Simulation summary

With AM05, we obtain for B2 cobalt aluminide (space group Pm-3m, #221) a volume of 11 Å³ per atom.
Calculations on 3C-silicon carbide (space group F-43m, #216) with r²SCAN yield a volume of 10 Å³ per atom. Experimentally, SiC (F-43m) has a volume of 10.35 Å³/atom (diffraction).
Calculations on SnSi5C6 (space group P3m1) (-2.4% biaxial strain in the (0001) plane) with GGA-PBEsol yield a volume of 11 Å³ per atom.
Calculations on half-Heusler titanium cobalt antimonide (-2.4% uniaxial strain along [110]) with LAK yield a volume of 17 Å³ per atom.